{"compound": "CoPd3Bi8", "space_group": "P2/m", "method": "r²SCAN+rVV10", "density [g/cm³]": 11.22, "energy above competing phases [meV/atom]": 61, "cohesive energy [eV/atom]": 3.33, "states at Fermi level [per eV per atom]": 0.45}
{"compound": "LiTi3O6", "space_group": "C2/m, monoclinic", "method": "r²SCAN, harmonic", "lowest optical phonon at Γ (negative if imaginary) by r2SCAN [cm⁻¹]": 106, "highest phonon at Γ without the LO shift by r2SCAN [cm⁻¹]": 664, "lowest phonon among the waves that double the cell (negative if imaginary) by r2SCAN [cm⁻¹]": 45, "most imaginary phonon (negative, or 0 if there is none) by r2SCAN [cm⁻¹]": 0, "top of the phonon spectrum by r2SCAN [cm⁻¹]": 725, "mean phonon frequency by r2SCAN [cm⁻¹]": 380}
{"compound": "Ti2BN", "space_group": "Cmcm, orthorhombic", "system": "(101) facet", "method": "r²SCAN+rVV10", "surface energy [J/m²]": 2.43}
{"compound": "rutile-type CoF2", "method": "r²SCAN+U", "shear modulus [GPa]": 31, "Young's modulus [GPa]": 86, "experiment": "shear modulus = 39.2 GPa (single crystal, Voigt-Reuss-Hill average of measured single-crystal constants)"}